Computed values

When ordered Hf₁.₅Ti₁.₅Si₂ (Amm2) is calculated with PET-MAD-S 1.6 (machine-learned potential), the formation enthalpy is -0.80 eV/atom.
When a La-on-Ca substitution in CaMnF₆ (P312) (1 out of 6) is calculated with vdW-DF, the net magnetic moment of the simulation cell (spin only) is 19 Bohr magnetons and the largest local magnetic moment (spin contribution) is 2.823 Bohr magnetons.
We ran GGA-PBEsol on Al₂InSi₃C₃N₃ (P31m) and found that its electron band mass is 0.35 m₀.
We ran PET-MAD-S 1.6 (machine-learned potential) on Sc8Te3Se5 (Imm2) and found that its formation enthalpy is -1.61 eV/atom.
We ran HSE06 hybrid DFT on a (10-10) slab of PdPtSb₂ (P-3m1) (3.6 Å slab) (remark: doubtful: it includes the strain energy of another functional's geometry) and found that its γ_surf is 0.67 J/m^2.
When a Si-on-Ge substitution in wurtzite-stannite Cu₂HgGeS₄ (1 out of 4) is calculated with r2SCAN meta-GGA, the ΔE_sub is -0.93 eV.
We ran SCAN+rVV10 on a (110) slab of MgSc₃In₂ (P4/mmm) (10.0 Å slab) and found that its vacuum work function is 4.20 eV.
We ran r2SCAN meta-GGA on La₂SbO₂ (I4/mmm) and found that its a-axis length is 4.053 Å, its length of lattice vector c is 14.06 Å, its calculated density is 6.206 g/cm3, its avg. NN distance rNN is 2.629 Å and its shortest interatomic distance d_min is 2.369 Å. In experiments on it, a = 4.067, c = 13.705 Å (anti-ThCr2Si2 type tetragonal, powder).
We ran GGA-PBEsol on a neutral Al vacancy in TiCoNi₂Al₄ (P4/mmm) (supercell of 32 atoms) and found that its D(E) averaged from about 0.4 eV below to about 0.4 eV above EF is 0.590 states/eV per atom.
When the (11-20) surface of LiUO3 (R3c) (8.1 Å film) is calculated with r2SCAN meta-GGA, the largest local magnetic moment (spin contribution) is 1.102 Bohr magnetons.
We ran GGA-PBEsol on BaSrPbF6 (Imm2) and found that its bulk modulus B0 is 69 GPa.
We ran HSE06 hybrid DFT on PbMn₂O₆ (P-31m) (remark: not the ground state; doubtful) and found that its calculated energy band gap is 1.72 eV.
We ran r2SCAN meta-GGA on a (110) slab of WMo₂Cr (P4/mmm) (6.5 Å slab) and found that its avg. NN distance rNN is 2.578 Å, its film thickness (nucleus to nucleus) is 4.269 Å and its shortest interatomic distance d_min is 2.491 Å.
When an Ir-on-Al substitution in beta-NiAl (1 out of 16) is calculated with r2SCAN meta-GGA, the a-axis length is 2.868 Å, the doped-site bond distance d_avg, averaged over the 8 nearest neighbours is 2.561 Å and the change in cell volume per atom is 0.483 %.
When Cu₂CdHfS₄ (Fmm2) is calculated with r2SCAN meta-GGA, the average volume per atom is 21.1 Å³ per atom.
When a neutral Mg interstitial in MgSc2In (Pmmm) (32-atom cell) is calculated with GGA-PBEsol, the D(E) averaged from about 0.4 eV below to about 0.4 eV above EF is 0.896 states/eV per atom.